First-principles data

[PET-MAD-S 1.6 (machine-learned potential)] K2TeCl4 (I4/mmm) (remark: without LO-TO splitting): highest zone-center phonon = 260 cm-1
[PET-OMat-S (machine-learned potential)] HgGa4P4Te (R3m), -2.4% biaxial strain in the (0001) plane (remark: without LO-TO splitting): highest zone-center phonon = 366 cm-1
[PBEsol] N2 O1 Zr2 (No. 139) (remark: without LO-TO splitting): highest zone-center phonon = 757 cm-1
[PBEsol] MgTa2O6 (C2/m) (remark: without LO-TO splitting): highest zone-center phonon = 853 cm-1
[PBEsol] Al1 As1 Ga3 N3 (No. 6) (remark: without LO-TO splitting): highest zone-center phonon = 617 cm-1
[PBEsol] Hg2 Li2 P1 Sb1 (No. 160) (remark: without LO-TO splitting): highest zone-center phonon = 301 cm-1
[r2SCAN+D3(BJ)] Se2 V1 (No. 160), at a pressure of 1 GPa (remark: without LO-TO splitting): highest zone-center phonon = 358 cm-1
[PBEsol] Au1 Bi1 Ge1 (No. 156) (remark: without LO-TO splitting): highest zone-center phonon = 165 cm-1
[PBEsol] Au1 Cu1 Li1 P1 Se4 (No. 82), ε_[001] = +1%, uniaxial (remark: without LO-TO splitting): highest zone-center phonon = 378 cm-1
[r2SCAN] Cd1 Mg2 S5 Zn2 (No. 119), +1.5% (001) biaxial strain (remark: without LO-TO splitting): highest zone-center phonon = 404 cm-1
[GFN1-xTB (tight binding)] Al3 As3 Ga1 Sb1 (No. 156) (remark: without LO-TO splitting): highest zone-center phonon = 394 cm-1
[HSE06] HfNbCu (P4/nmm), on the lattice of HfMoCu (remark: doubtful: the k-mesh, or the interpolation on it, may be too coarse; without LO-TO splitting): highest zone-center phonon = 222 cm-1
[HSE06] F1 I1 Rb1 (No. 139) (remark: without LO-TO splitting): highest zone-center phonon = 254 cm-1
[r2SCAN] Br6 Ca1 In1 Mg1 Na1 (No. 146) (remark: without LO-TO splitting): highest zone-center phonon = 220 cm-1
[MACE-MPA-0 (machine-learned potential)] Al2 Ni1 Si1 (No. 194) (remark: without LO-TO splitting): highest zone-center phonon = 359 cm-1
[r2SCAN] beta-GaN, ε_[111] = +1.5%, uniaxial (remark: without LO-TO splitting): highest zone-center phonon = 545 cm-1 [lab value: unstrained GaN (F-43m): highest zone-centre phonon = 552 cm⁻¹]